Calculated properties

Task: estimate the HSE result for the neutral oxygen interstitial ($\mathrm{O_{i}}$) in BaCaLa$_2$Rh (P4/mmm, no. 123) (30-atom host supercell).
Answer: density of states within about 0.4 eV of the Fermi level 0.744 states/eV per atom

Q: What does vdW-DF-cx give for the Ti$_4$Pd$_4$Zn(001) surface (I4/mmm, no. 139) (thickness t = 7.6 Å) (remark: doubtful: it includes the strain energy of another functional's geometry)?
A: The surface energy is 2.25 J/m².

Task: estimate the r²SCAN result for a neutral gallium-on-arsenic antisite ($\mathrm{Ga_{As}}$) (site 1 of 4) in GaAl$_7$P$_4$As$_4$ (P1, no. 1) (32-atom host supercell) (remark: doubtful: the moment doesn't fit the electron count, so bands are partly filled on this k-mesh).
Answer: net spin moment of the cell 1.164 μB and largest spin moment on one atom 0.169 μB

Q: What does WC give for tellurium on the antimony site ($\mathrm{Te_{Sb}}$) in Ga$_2$AlPSb$_2$ (Cm, no. 8) (1 out of 10) (remark: doubtful: it includes the strain energy of another functional's geometry)?
A: The substitution energy is 0.23 eV.

Q: What does MS1 give for the IrCo$_2$Cu$_2$Al$_5$(010) surface (C2/m, no. 12) (thickness t = 8.0 Å)?
A: The density of states within about 0.2 eV of the Fermi level is 0.537 states/eV per atom.

Task: estimate the MACE-MPA-0 (machine-learned potential) result for PbZrO3 (P21/c).
Answer: energy of formation -2.59 eV per atom

Q: What does r²SCAN give for a two-dimensional crystal of CrPd$_2$O$_6$?
A: The lattice constant a is 2.982 Å, the lattice constant b is 15.60 Å and the height between the outermost atoms is 1.982 Å.

Q: What does HSE give for the neutral gallium vacancy ($\mathrm{V_{Ga}}$) (next to 3 As, 2 Ga and 1 Sb) in ordered GaAs$_{0.5}$Sb$_{0.5}$ (P2$_1$, no. 4) (32-atom host supercell, chemical potentials taken from the elemental phases) (remark: doubtful: it includes the strain energy of another functional's geometry)?
A: The defect formation energy is 0.35 eV.

Q: What does HSEsol give for alpha-Pt$_2$Si?
A: The volume is 15.0 Å³ per atom.
Measurements on it find a volume of 15.49 Å³/atom (diffraction).

Task: estimate the GGA-PBEsol result for a film, in (100) orientation, of PdAuAg (around 9 Å in thickness, indices relative to the ordered structure's axes, outermost Ag exchanged for Cu).
Answer: density of states within about 0.2 eV of the Fermi level 0.387 states/eV per atom

Task: estimate the mBEEF result for tantalum on the tellurium site ($\mathrm{Ta_{Te}}$) in β-TeO$_3$ (12.5% Ta doping).
Answer: net spin moment of the cell 0.999 μB and largest spin moment on one atom 0.052 μB

Task: estimate the DFT-LDA result for BaTiPN (P4/nmm, no. 129) (remark: doubtful: it includes the strain energy of another functional's geometry).
Answer: energy of mixing from BaTiN2 and BaTiP2 in the P4/nmm structure 127.2 meV/atom

Task: estimate the HSE result for FePd$_4$CoPt$_3$ (Cm, no. 8).
Answer: net moment 0.93 μB per atom

Task: estimate the GGA-PBEsol result for Hg3Pb3S4SeTe (Cm, no. 8) (remark: doubtful).
Answer: hole mass (harmonic mean over directions) 0.670 m_e

Task: estimate the r²SCAN result for the HfTaGe(100) surface (I4/mmm, no. 139) (thickness t = 7.7 Å).
Answer: density of states within about 0.2 eV of the Fermi level 0.879 states/eV per atom

Q: What does MS0 give for Rb$_5$SrK$_2$Zn$_4$Ge$_4$ (Cm, no. 8) (two widely spaced dopants) (remark: doubtful)?
A: The net spin moment of the cell is 0.000 μB.

Q: What does GGA-PBEsol give for the (001) surface of FeCo6Ni5 (Immm) (5.2 Å film)?
A: The density of states within about 0.2 eV of the Fermi level is 1.508 states/eV per atom, the spin polarisation near the Fermi level is -81.10 % and the largest spin moment on one atom is 2.493 μB.

Task: estimate the MACE-MPA-0 (machine-learned potential) result for the TiTaFeCo(110) surface (F$\bar{4}$3m, no. 216) (thickness t = 6.3 Å).
Answer: surface energy 2.10 J/m²

Q: What does PET-OMat-S (machine-learned potential) give for Be$_2$SnSiAs$_4$ (I$\bar{4}$, no. 82)?
A: The bulk modulus is 67 GPa.

Q: What does MGGAC give for Al$_4$B$_2$N$_2$As$_3$P (P1, no. 1)?
A: The mean electron mass is 0.40 electron masses.

Task: estimate the HSE result for a film, in (010) orientation, of Ca$_2$PdAu (around 9 Å in thickness, indices relative to the ordered structure's axes, outermost Au exchanged for Cu).
Answer: calculated band gap 0.00 eV

Q: What does TM give for Si substituting for Te in NiAs-type MgTe (P63/mmc) (1 in 24)?
A: The calculated widest gap near the Fermi level is 0.467 eV and the calculated gap between filled and empty levels is 0.467 eV.
Experiment gives undoped MgTe (phase not stated) a band gap of 3.49 eV.

Q: What does HSE give for silver on the gold site ($\mathrm{Ag_{Au}}$) (site 4 of 4) in Ca$_3$Au$_8$Si$_3$ (P$\bar{1}$, no. 2) (1 out of 16)?
A: The density of states within about 0.4 eV of the Fermi level is 0.304 states/eV per atom.

Task: estimate the r²SCAN result for HfTaNb$_4$B$_8$ (C2/m, no. 12).
Answer: mean distance from Hf to its 12 nearest neighbours 2.478 Å and mean distance from Ta to its 12 nearest neighbours 2.476 Å